First-principles data

formula, symmetry, case, expt., functional, remark, result
cubic ZrPbO3, "Pm-3m, No. 221", -, "ZrPbO3 (Pbam): volume 14.27 Å³/atom (100 K, diffraction)", MACE-MPA-0 (machine-learned potential), -, average volume per atom 14.9 Å^3/atom
gamma-Mg2SiO4, -, -1.6% [110] uniaxial strain, -, DFT-PBEsol, doubtful, hole conductivity effective mass (directional harmonic mean) 2.033 m₀
InGa4N5, "R-3m, No. 166", -, -, MACE-MPA-0 (machine-learned potential), -, arithmetic mean of the Voigt and Reuss shear moduli 101.8 GPa; Hill-averaged Young's modulus 260.3 GPa; elastic stiffness constant C11 359.4 GPa; elastic stiffness constant C12 131.4 GPa; elastic stiffness constant C13 94.73 GPa; elastic stiffness constant C33 400.4 GPa
CuAu-I AlGaAs2, -, "[100] axis strained by +3%, remaining dimensions unchanged", -, r2SCAN+D4, -, me* 0.16 m₀
GaTe, -, 2D sheet, -, DFT (LDA), -, lowest optical-branch frequency at the BZ center (negative for an imaginary mode) 46.83 cm^-1
Hf2Ba2Se3Te3, "P-6m2, No. 187", at 3 gigapascals, -, DFT-PBE, -, volumetric change -7.581 %
GaCo3Ho3Ge8, "Pm-3m, No. 221", -, -, DFT-PBE, -, E_form -0.33 eV/atom
MoCaO3, "Pm-3m, No. 221", at 20 gigapascals, -, DFT-PBE, -, N(E) within ~0.2 eV of EF 0.323 states/eV per atom
In5Cu6Ag, "P3m1, No. 156", at 8 gigapascals, -, MACE-MPA-0 (machine-learned potential), -, average volume per atom 16.8 Å^3/atom
TaLiO3, "P4/mbm, No. 127", -, -, DFT-PBE, -, maximum zone-centre vibrational frequency of the computational cell 875.9 cm^-1
cubic spinel In2ZnO4, -, "[111] axis strained by +2%, remaining dimensions unchanged", -, DFT-PBE, -, me* 0.16 m₀
Cu3NaO2, "R-3m, No. 166", -, -, DFT-PBEsol, -, elastic stiffness constant C13 61.96 GPa; elastic stiffness constant C33 79.89 GPa; elastic stiffness constant C44 5.89 GPa; Poisson's ratio (Hill) 0.457; longitudinal wave velocity of the polycrystalline aggregate 4.204 km/s; transverse sound velocity vt of the polycrystalline aggregate 1.180 km/s
NaLiO, "P4/nmm, No. 129", "(001) biaxial strain, ε = -0.8%", -, DFT-PBEsol, without LO-TO splitting, highest Γ-point phonon frequency 594 cm^-1
VHfO4, "Pmc21, No. 26", -, -, revTPSS, -, net magnetization 0.17 μ_B/atom
anti-CdCl2-type Cs2O, -, "under biaxial strain of -2.25% in the (0001) plane, other dimensions fixed", -, DFT-PBEsol, without LO-TO splitting, highest Γ-point phonon frequency 302 cm^-1
zinc-blende GaSb, F-43m, -, band gap 0.68 eV (300 K), DFT-HSE06, -, calculated smallest valence-to-conduction band gap at the same k-point 0.671 eV
TiSiO4, F-43m, -, -, PBEsol+U, doubtful, hole conductivity effective mass (directional harmonic mean) 1.654 m₀
epsilon-FeSi, "P213, No. 198", "[111] axis strained by -4.5%, remaining dimensions unchanged", "unstrained FeSi (cubic FeSi (B20), P213): smallest direct gap 0.07 eV (single crystal, 7 K, spectroscopic ellipsometry)", GW (G₀W₀@PBE), doubtful: the gap is so narrow that the bands may be crossed or inverted, calculated smallest valence-to-conduction band gap at the same k-point 0.103 eV
tetragonal InLiO2, -, "[001] axis strained by +2%, remaining dimensions unchanged", -, DFT-PBE, without LO-TO splitting, highest Γ-point phonon frequency 524 cm^-1
PbTiSr2O6, "P4/mmm, No. 123", -, -, DFT-PBE, doubtful: it includes the strain energy of another functional's geometry, E_form -2.32 eV/atom
HfMgP2, "R-3m, No. 166", -, -, DFT (LDA), -, "mass per unit volume 6.164 g/cm³; mean nearest-neighbour (NN) spacing 2.603 Å; lattice parameter a 3.669 Å; c 18.35 Å; ⟨dNN⟩ (P site, 6-fold coordination) 2.613 Å"
W3ReS6Se2, P3m1, -, -, DFT-PBE, -, N(E) within ~0.4 eV of EF 0.238 states/eV per atom; degree of spin polarisation around EF 20.73 %; largest on-site spin moment 0.403 μ_B
Ti3HfSi4, "P21/m, No. 11", "under biaxial strain of +3% in the (001) plane, other dimensions fixed", -, DFT-PBE, -, calculated band gap 0.00 eV
In9Co2K, "P6/mmm, No. 191", at 1 gigapascals, -, DFT-PBE, without LO-TO splitting, highest Γ-point phonon frequency 248 cm^-1